At the DFT-PBEsol level, RbTl2NbSe4 [I-42m] (at 3 GPa) (remark: without LO-TO splitting) shows an ω$_{max}$(Γ) of 318 cm⁻¹. At the vdW-DF level, RuSrZn [P$\bar{6}$m2, No. 187] (remark: without LO-TO splitting) shows an ω$_{max}$(Γ) of 200 cm⁻¹. According to DFT-r2SCAN, AlB2-type NbB2 [P6/mmm] (+0.8% biaxial strain in the (10-10) plane) (remark: without LO-TO splitting) has an ω$_{max}$(Γ) of 802 cm⁻¹. According to SevenNet-l3i5 (machine-learned potential), L12 FePd$_{3}$ (+3% (110) biaxial strain) (remark: without LO-TO splitting) has an ω$_{max}$(Γ) of 232 cm⁻¹. According to PET-OMat-S (machine-learned potential), Ca$_{2}$Cu$_{2}$Sn [Cmmm, No. 65] (remark: doubtful: it relaxed to a cell whose proportions differ from the given one's by over 8%; without LO-TO splitting) has an ω$_{max}$(Γ) of 193 cm⁻¹. At the DFT-r2SCAN level, Be$_{2}$SSe [P$\bar{4}$m2, No. 115] (at 4.5 GPa) (remark: without LO-TO splitting) shows an ω$_{max}$(Γ) of 660 cm⁻¹. At the DFT-HSE06 level, BN [F-43m] (+2.4% uniaxial strain along [001]) (remark: without LO-TO splitting) shows an ω$_{max}$(Γ) of 1066 cm⁻¹. Measurements on unstrained BN (F-43m) find a highest zone-centre phonon of 1054 cm⁻¹. At the DFT-PBEsol level, C$_{2}$TiV$_{3}$ [P3m1, No. 156] (remark: without LO-TO splitting) shows an ω$_{max}$(Γ) of 691 cm⁻¹. According to rigid-ion Morse (force field), BaCu$_{2}$O$_{2}$ [I4$_{1}$/amd, No. 141] ([100], [001] shear strain component = +3%) (remark: without LO-TO splitting) has an ω$_{max}$(Γ) of 672 cm⁻¹. According to DFT-PBEsol, cadmium orthogermanate (Cd$_{2}$GeO$_{4}$) [I$\bar{4}$2m, No. 121] (remark: without LO-TO splitting) has an ω$_{max}$(Γ) of 721 cm⁻¹. According to DFT-r2SCAN, Hf$_{2}$N$_{2}$O [I4/mmm, No. 139] (remark: without LO-TO splitting) has an ω$_{max}$(Γ) of 801 cm⁻¹. At the HSE06+D3(BJ) level, Hf$_{2}$Se$_{6}$Ti [R$\bar{3}$, No. 148] (remark: without LO-TO splitting) shows an ω$_{max}$(Γ) of 274 cm⁻¹. According to DFT-PBEsol, wurtzite cadmium oxide (remark: without LO-TO splitting) has an ω$_{max}$(Γ) of 436 cm⁻¹. In the lab, CdO (rocksalt, Fm-3m) shows a highest zone-centre phonon of 262 cm⁻¹ (infrared measurements). According to DFT-PBEsol, zinc telluride (ZnTe) [P6$_{4}$22, No. 181] (under uniaxial strain of +2.25% in the [0001] direction) (remark: without LO-TO splitting) has an ω$_{max}$(Γ) of 193 cm⁻¹. Experimentally, unstrained ZnTe (F-43m) has a highest zone-centre phonon of 176.8 cm⁻¹ (inelastic neutron scattering at room temperature). According to DFT-r2SCAN, As$_{2}$In$_{3}$S [P$\bar{3}$m1, No. 164] (remark: without LO-TO splitting) has an ω$_{max}$(Γ) of 189 cm⁻¹. At the r2SCAN+D3(BJ) level, S$_{3}$SeVW [P3m1, No. 156] (remark: without LO-TO splitting) shows an ω$_{max}$(Γ) of 434 cm⁻¹.